GGA-PBEsol gives ScCu2N2I (space group P-6m2, hexagonal) a N(E) within ~0.4 eV of EF of 0.723 states/eV per atom.

PBE+D3(BJ) predicts that AlTaTe4 (space group P2/m, monoclinic) has a lattice parameter a of 6.381 Å, a unit-cell parameter b of 3.707 Å, a unit-cell edge length c of 6.869 Å, a density of 7.342 g/cm³, a mean nearest-neighbour (NN) spacing of 2.761 Å and a β (conventional cell) of 90.56 °.

DFT-LDA gives a two-dimensional (2D) nanosheet of Ge2SSe (space group P21/m, monoclinic) (thickness of 4 layers) an E_vac − E_VBM of 4.87 eV. When Ge2SSe (alloy, Pnma) is measured, the ionisation energy is 5.6 eV (XPS).

GGA-PBE predicts that the (110) surface of half-Heusler ScNiSb (space group F-43m) (8.5 Å film) (remark: doubtful: it includes the strain energy of another functional's geometry) has a specific surface energy of 1.36 J m-2.

GGA-PBE gives ScZnInO4 (space group R3m, rhombohedral) a mean atomic volume of 13.0 Å3/atom.

GGA-PBE predicts that InGaAsSb (space group P3m1, trigonal) has a N(E) within ~0.4 eV of EF of 0.100 states/eV per atom.

HSE predicts that Ba2SrHf2TiO9 (space group Cmmm, orthorhombic) (remark: doubtful: it includes the strain energy of another functional's geometry) has a ΔH_mix relative to Ba2SrTi3O9 (Cmmm) and Ba2SrHf3O9 (Cmmm) of 3.865 meV per atom.

GGA-PBEsol gives the C14 Laves phase ZrRu2(10-10) surface (8.9 Å thick film) a mean nearest-neighbour (NN) spacing of 2.639 Å, a slab thickness between the outermost nuclei of 7.514 Å and a shortest interatomic distance of 2.393 Å.

HSE gives a phosphorus-on-tellurium substitution (next to 3 Mo) in WMoTe4 (space group P-6m2, hexagonal) (1 in every 16 substituted) (remark: doubtful) a M_tot per cell of 0.500 μ_B and a largest local magnetic moment (spin contribution) of 0.097 μ_B.

RPBE predicts that Li2TaNbO6 (space group R3) (remark: doubtful: it includes the strain energy of another functional's geometry) has a formation enthalpy of -2.52 eV atom⁻¹.

r2SCAN+D3(BJ) predicts that a neutral titanium interstitial in 1T-TiS2 (27 atoms/cell) has a largest displacement of a host atom of 0.083 Å.

GGA-PBEsol gives the (010) surface of Ga3P2As (space group Imm2) (5.8 Å film) an electron affinity of 5.02 eV.

MACE-MPA-0 (machine-learned potential) predicts that a neutral gallium vacancy (site 2 of 2) in InGa2Al2N5 (space group Cm, monoclinic) (supercell size: 30 atoms, reference: pure elements) has a formation enthalpy of 7.00 eV.

GGA-PBEsol predicts that the CoCuSi2(010) surface (space group Pmc21, orthorhombic) (16.9 Å thick film) has a specific surface energy of 1.85 J m-2.

PET-MAD-S 1.6 (machine-learned potential) gives an aluminum-on-tin substitution in Th2Sn3Bi3 (space group R-3m, rhombohedral) (1 in every 12 substituted) a substitution energy of 0.01 eV.

PBE0@PBE gives a neutral oxygen interstitial in CaCl2 (space group Fm-3m, cubic) (24 atoms/cell) a calculated largest gap near EF of 6.644 eV and a calculated HOMO-LUMO gap of 6.644 eV. Experiment gives undoped CaCl2 (Pnnm) a band gap of 10.5 eV (single crystal, XPS and quantum yield).